Calculated properties

When TaNi2 (Fddd, no. 70) is calculated with GGA-PBE, the mean atomic volume is 13.3 Å3/atom. As measured, TaNi2 (I4/mmm) has a volume of 13.23 Å³/atom (diffraction).
We ran r2SCAN meta-GGA on ZrVB4 (Cmmm, no. 65) (no spin) and found that its mean atomic volume is 9.2 Å3/atom.
When CaMnAs2 (P4/nmm, no. 129) is calculated with r2SCAN meta-GGA, the mean atomic volume is 21.0 Å3/atom.
When NiPtAl4 (P4/mmm) is calculated with r2SCAN meta-GGA, the mean atomic volume is 16.1 Å3/atom.
When KEuMn2O6 (P4/mmm, no. 123) is calculated with r2SCAN meta-GGA, the mean atomic volume is 10.7 Å3/atom.
When filled skutterudite CeOs4P12 is calculated with r²SCAN+rVV10, the mean atomic volume is 15.5 Å3/atom.
We ran r²SCAN+U+rVV10 on TiCl3 (titanium(III) chloride) (P-1, no. 2) and found that its mean atomic volume is 24.1 Å3/atom. Measurements on TiCl3 (R-3) find a volume of 24.04 Å³/atom (diffraction).
We ran r²SCAN+rVV10 on Tl2AgAsS4 (Fddd, no. 70) and found that its mean atomic volume is 25.9 Å3/atom.
When BaPt2Cu3 (P6/mmm, no. 191) is calculated with r2SCAN meta-GGA, the mean atomic volume is 17.9 Å3/atom.
We ran r2SCAN meta-GGA on LiMg3Mn2Te6 (P1) and found that its mean atomic volume is 32.4 Å3/atom.
We ran r2SCAN meta-GGA on Ba2MnTiO6 (R-3m) and found that its mean atomic volume is 13.0 Å3/atom.
We ran r²SCAN+rVV10 on NiC4N4H4 (C2/m) and found that its mean atomic volume is 12.6 Å3/atom.